| Crystal | Space group | System | Theory | Remark | Result | measured |
|---|---|---|---|---|---|---|
| HfPd6Ge | P4/mmm | - | DFT-r2SCAN | - | net magnetic moment 0.00 μB per atom | - |
| C₄KLaN₈Si | P2₁2₁2, orthorhombic | - | DFT-r2SCAN | - | shear modulus 19 GPa; Young's modulus 50 GPa | - |
| CaO₄Y₂ | Fd-3m, cubic | - | DFT-HSE06 | - | complexity factor of the electrons in HSE06 1; electron mass in HSE06, in the lightest direction 0.51 mₑ; electron mass in HSE06, in the heaviest direction 0.51 mₑ; least vertical distance from the electrons' band to the next, near its edge, in HSE06 0.04 eV; assured complexity factor of the electrons in HSE06 1; assured density-of-states mass of the electrons in HSE06 0.52 mₑ | - |
| Cd2Sn2SbP3 | C2 | (010) surface | r2SCAN+rVV10 | - | surface energy 0.76 J/m² | - |
| Ba₃N | P6₃/mcm, hexagonal | (10-10) facet | DFT-r2SCAN | - | adsorption energy of whole N2 in r2SCAN -0.98 eV | - |
| B₂NbNi₂ | I4/mmm, tetragonal | - | DFT-r2SCAN | - | bulk modulus 284 GPa | - |
| Al₂S₆Zn₃ | R3, rhombohedral | neutral S vacancy, S-rich chemical potentials | DFT-r2SCAN | - | formation energy 2.84 eV | - |
| InGa7(BF4)8 | I-42m | - | DFT-r2SCAN | - | volume 15.6 Å³ per atom | - |
| BaO₂Zn | Cmcm, orthorhombic | - | r2SCAN+rVV10 | - | volume 15.3 Å³ per atom | BaO2Zn (P3121): volume 17.00 Å³/atom (diffraction) |
| Ag₂GeHgS₂Te₂ | C2, monoclinic | (010) facet | r2SCAN+rVV10 | may be polar | surface energy 0.41 J/m² | - |
| CRu₃Zr | Pm-3m, cubic | (110) facet | DFT-r2SCAN | - | surface energy 2.86 J/m² | - |
| Cd₂MgTe₃ | Cc, monoclinic | interstitial Cd | the study of a defect (r2SCAN+rVV10, against HSE06's band edges) | - | defect's formation energy in mid-gap, under the growth that favours it 1.28 eV; interstitial's formation energy in mid-gap, from its element 1.28 eV | - |